DFT results

SCAN run on Pt-Mg compound PtMg2 [#225] finished: volume = 19.8 Å^3/atom
DFT (LDA) run on cubic perovskite SrNbO3 [Pm-3m], -1% uniaxial strain along [110] finished: lowest optical phonon frequency at Γ (imaginary shown as negative) = 101.3 cm-1
HSE06@PBE run on lithium tantalum niobium oxide (Li2TaNbO6) [#146], (11-20)-plane biaxial strain: -2.25%, cell clamped out of plane finished: theoretical energy gap = 5.59 eV
GFN1-xTB (tight binding) run on indium gallium aluminum nitride (In3Ga2AlN6) [#156] finished: elastic stiffness coefficient c44 = 28.94 GPa
PBE+D3(BJ) run on gray selenium (Se) finished: volume = 24.4 Å^3/atom; vs experimental value: volume = 27.10 Å³/atom (diffraction)
DFT-PBE run on Ge4S5Te2Se, 2D sheet (remark: doubtful) finished: workfunction = 5.14 eV
PET-MAD-S 1.6 (machine-learned potential) run on Zr4Al2CN [#164] finished: lowest optical phonon frequency at Γ (imaginary shown as negative) = 72.63 cm-1
DFT (LDA) run on magnesium zinc oxide (Mg2ZnO3) [#139], (001)-plane biaxial strain: +1.5%, cell clamped out of plane finished: theoretical energy gap = 2.17 eV